First-principles data

* Na2P2PdPtS8 (Fmmm, #69): GGA-PBEsol bulk modulus 23 GPa
* AgZn3InO5 (P1): MACE-MPA-0 (machine-learned potential) bulk modulus 104 GPa
* AlInZn (P4/nmm, #129): PET-OMAD-S (machine-learned potential) bulk modulus 60 GPa
* In3S2Te2 (C2/m, #12): r²SCAN bulk modulus 44 GPa
* CHf2Mg (P6_3/mmc, #194): MACE-MPA-0 (machine-learned potential) bulk modulus 83 GPa
* GaNaS2 (P-3m1, #164): GGA-PBEsol bulk modulus 59 GPa
* Al4TeSe2S (Pm): MACE-MPA-0+D3(BJ) (machine-learned potential) bulk modulus 24 GPa
* GeS5SeSn2 (P3m1, #156): rVV10 bulk modulus 37 GPa
* Al2NiRu (Fm-3m, #225): PET-OMat-S (machine-learned potential) bulk modulus 179 GPa
* CSnY2 (R-3m, #166): PET-OMat-S (machine-learned potential) bulk modulus 73 GPa
* Ta3Ti2W (Cmmm, #65): HSE bulk modulus 181 GPa
* Pt2Sc3 (P-3m1, #164): PET-OMat-S (machine-learned potential) bulk modulus 106 GPa
* SSe3Zr2 (P-3m1, #164): BEEF-vdW bulk modulus 22 GPa
* AsIn5N2Sb2 (Cm, #8): PET-MAD-S 1.6 (machine-learned potential) bulk modulus 67 GPa
* CuTiZn (P4mm, #99): PET-OMat-S (machine-learned potential) bulk modulus 104 GPa
* MgPd2Pt (P4/mmm, #123): optPBE-vdW bulk modulus 144 GPa
* CuNiRu2 (P4mm, #99): MACE-MPA-0 (machine-learned potential) bulk modulus 208 GPa
* CdHg2MgSe4 (I-42m, #121): GGA-PBEsol bulk modulus 50 GPa
* B2Mo (Pmmn, #59): r²SCAN bulk modulus 294 GPa [measured: B2Mo (R-3m): bulk modulus = 296 GPa (powder, synchrotron XRD in diamond anvil cell)]
* K3RbCl4F4 (Amm2): PET-MAD-S 1.6 (machine-learned potential) bulk modulus 24 GPa
* PdZn5 (P-62m): HSE bulk modulus 102 GPa
* AsBaH (R3m, #160): GGA-PBEsol bulk modulus 33 GPa
* AuSc2Si2Zn (P-6m2, #187): r²SCAN bulk modulus 102 GPa
* Ag4Mg3Zr (P4/mmm, #123): MACE-MPA-0 (machine-learned potential) bulk modulus 64 GPa
* N3TiZr2 (Immm, #71): MACE-MPA-0 (machine-learned potential) bulk modulus 246 GPa
* KScSeTe (P1, #1): GGA-PBEsol bulk modulus 37 GPa
* S3SbY4 (Cmmm, #65): HSE bulk modulus 87 GPa
* AlCTa3 (Cmcm, #63): GGA-PBEsol bulk modulus 218 GPa
* Al2La2NiPd3 (P3m1, #156): PET-OMat-S (machine-learned potential) bulk modulus 82 GPa
* As3BiCa2Sr2Zn2 (Cm, #8): GGA-PBEsol bulk modulus 46 GPa
* Ga2Pt2Rh (P-3m1, #164): HSE bulk modulus 186 GPa
* GeIrMn2 (P4/mmm, #123): HSE bulk modulus 137 GPa